Computed values

We ran DFT (PBEsol) on Sr2Zn3Ga4Pb (P-4m2) (uniaxial [110] strain of +0.8%) and found that its volume is 21.6 A^3/atom.
We ran HSE06 hybrid DFT on chalcopyrite ZGP (-0.5% (110) biaxial strain) and found that its volume is 19.9 A^3/atom. Experimentally, unstrained ZnGeP2 (I-42d) has a volume of 20.05 Å³/atom (diffraction).
We ran r2SCAN meta-GGA on Ti3Te4 (C2/m) (at 4.5 GPa) and found that its volume is 22.8 A^3/atom.
We ran r2SCAN meta-GGA on Ba2AgAl (R3m) and found that its volume is 43.3 A^3/atom.
When FePt6Cu (P4/mmm) is calculated with DFT-LDA, the volume is 13.9 A^3/atom.
When LaHgPb (P63mc) is calculated with HSE06 hybrid DFT, the volume is 29.0 A^3/atom.
We ran DFT (PBEsol) on MgTiCl6 (P-3) and found that its volume is 23.9 A^3/atom.
When Hf2Sn3S6Se4 (P3m1) (at 1 GPa) is calculated with rev-vdW-DF2, the volume is 23.1 A^3/atom.